DFT results

With PBEsol+SOC, we obtain for LaY3Fe4C4 (lanthanum yttrium iron carbide) (space group No. 107) a near-Fermi-level density of states (DOS, window half-width ≈ 0.4 eV) of 0.857 states/eV per atom.
With PBEsol, we obtain for Y2O3 (yttrium oxide) (space group No. 12) a max. Γ phonon freq. (computed cell) of 594.3 1/cm.
With r²SCAN+D3(BJ), we obtain for ZrVBr6 (zirconium vanadium bromide) (space group No. 162) (remark: doubtful) a reciprocal of the direction-averaged inverse hole effective mass of 9.129 m0.
With r²SCAN+SOC, we obtain for GePd4Si3 (space group No. 6) a near-Fermi-level density of states (DOS, window half-width ≈ 0.2 eV) of 0.231 states/eV per atom.
Calculations on HgIn4SeTe2 (space group No. 10) with PET-MAD-S 1.6 (machine-learned potential) yield an E_form of -0.34 eV atom⁻¹.
With HSE06, we obtain for CdMgSSe (space group No. 123) a calculated minimum vertical band gap of 1.957 eV, a Hill-averaged shear modulus GH of 40.80 GPa, a VRH Young's modulus of 103.4 GPa, a C11 of 129.8 GPa, a C12 of 47.65 GPa and a C13 of 45.64 GPa.
Calculations on Al3AsSb2 (space group Imm2) with PBEsol (remark: without LO-TO splitting) yield a top zone-centre optical mode of 342 1/cm.
With MGGAC, we obtain for ScIn6GaN8 (scandium indium gallium nitride) (space group No. 156) a calculated minimum vertical band gap of 0.745 eV.
Calculations on CuAlSeTe (space group Cc) with r2SCAN yield a reciprocal of the direction-averaged inverse hole effective mass of 0.356 m0.
Calculations on LiTa2NbO8 (lithium tantalum niobium oxide) (space group No. 5) with r2SCAN yield a CBM effective mass of 1.43 m0.
Calculations on Pb2S2Te3Zn3 (space group No. 160) with AM05 yield a calculated Eg of 0.37 eV.
With r2SCAN, we obtain for Nb4Ag3 (space group P6/mmm) an E_form of 0.32 eV atom⁻¹.
Calculations on ZnGa2SnN4 (zinc gallium tin nitride) (space group No. 121) with SCAN+rVV10 yield a V/N of 12.3 Å3/atom.
With LDA, we obtain for LiGaGeSeS3 (space group P1) (remark: doubtful: it includes the strain energy of another functional's geometry) an E_form of -0.75 eV atom⁻¹.
Calculations on HfO4Si (space group No. 141) (-1.5% biaxial strain in the (001) plane) with r2SCAN yield an out-of-plane strain ε⊥ for the (001) orientation of 0.999 %.
With r²SCAN+rVV10, we obtain for SrCuIn2Sn (space group I4mm) a calculated Eg of 0.00 eV.
Calculations on Ni5SnSb (nickel tin antimonide) (space group No. 123) with PET-OMat-S (machine-learned potential) yield a bulk modulus B0 of 145 GPa.
Calculations on In5Al3P8 (indium aluminum phosphide) (space group No. 8) with vdW-DF-cx (remark: doubtful) yield a CBM effective mass of 0.12 m0.
With PET-OMat-S+D3(BJ) (machine-learned potential), we obtain for CdI2-type S2Si (space group No. 164) (-0.5% uniaxial strain along [11-20]) (remark: without LO-TO splitting) a top zone-centre optical mode of 576 1/cm. In experiments on unstrained S2Si (bulk chain structure of edge-sharing tetrahedra, Ibam), the highest zone-centre phonon is 630 cm⁻¹ (Raman).
With HSE06, we obtain for Ta2V3Cu (space group R-3m) (remark: without LO-TO splitting) a top zone-centre optical mode of 346 1/cm.
With HSE06, we obtain for CsCaTlF4 (space group I4mm) a frequency of the lowest Γ-point optical mode (negative values denote imaginary frequencies) of -57.73 1/cm.
With PBEsol+DMFT, we obtain for NiMoP2 (nickel molybdenum phosphide) (space group No. 194) a maximum long-time d-shell magnetic moment in the paramagnetic phase of 0.057 Bohr magnetons, a maximum instantaneous local moment of a d shell of 1.727 Bohr magnetons and a m*/m_band of 1.121.
With r2SCAN, we obtain for Mg4ZnO5 (magnesium zinc oxide) (space group No. 166) (+0.8% biaxial strain in the (0001) plane) an average lattice thermal conductivity at 300 K of 13.13 W/(m K), a phonon thermal conductivity perpendicular to the c-axis at 300 K of 15.68 W/(m K), a c-axis component of the lattice thermal conductivity tensor at 300 K of 8.033 W/(m K) and an average κL at 300 K (isotopically pure) of 13.74 W/(m K).
Calculations on SrZn2F6 (space group P-31m) (+2% uniaxial strain along [1-100], other dimensions held) with r²SCAN+D3(BJ)-ATM yield a calculated Eg of 5.34 eV.
Calculations on CaO2 (calcium oxide) (space group No. 33) (-3% biaxial strain in the (001) plane, other dimensions held) with HSE06 yield a calculated Eg of 5.97 eV.
Calculations on Pb2CdS3 (lead cadmium sulfide) (space group No. 71) (+1.5% biaxial strain in the (001) plane) with DD-RSH-CAM yield a calculated minimum vertical band gap of 1.738 eV.
Calculations on In4AlGaAs4Sb2 (space group P1) with M06-SX yield a calculated Eg of 0.52 eV.
With TM, we obtain for BaV2F6 (barium vanadium fluoride) (space group No. 162) (remark: not the ground state) an E_form of -3.05 eV atom⁻¹.
With MACE-MPA-0 (machine-learned potential), we obtain for Ti3TaN (titanium tantalum nitride) (space group No. 221) a Hill-averaged shear modulus GH of 59.49 GPa, a VRH Young's modulus of 159.7 GPa, a C11 of 212.9 GPa, a C12 of 146.3 GPa, a C44 of 87.71 GPa and a Hill-averaged Poisson ratio of 0.342.
Calculations on Y3Pt2Zn intermetallic (space group No. 123) with r2SCAN yield a V/N of 21.5 Å3/atom.
Calculations on MgAuZn2Se4 (space group I-42m) with r2SCAN yield a frequency of the lowest Γ-point optical mode (negative values denote imaginary frequencies) of 34.86 1/cm.
Calculations on KTlI2 (potassium thallium iodide) (space group No. 160) (+3% uniaxial strain along [11-20]) with WC (remark: without LO-TO splitting) yield a top zone-centre optical mode of 112 1/cm.